First-principles data

## BiNiO3 (Imma)
GGA-PBEsol results
calculated band gap: 0.00 eV
experiment: BiNiO3 (triclinic distorted perovskite, P-1): band gap = 1.1 eV (powder, soft X-ray emission and absorption)

## MnSTe (F-43m)
PBEsol0 results
remark: doubtful
calculated band gap: 1.02 eV

## Co3CuInBi (P3m1)
vdW-DF-cx results
calculated band gap: 0.00 eV

## MoZn (I4/mmm), -1% (100) biaxial strain
GGA-PBEsol results
calculated band gap: 0.00 eV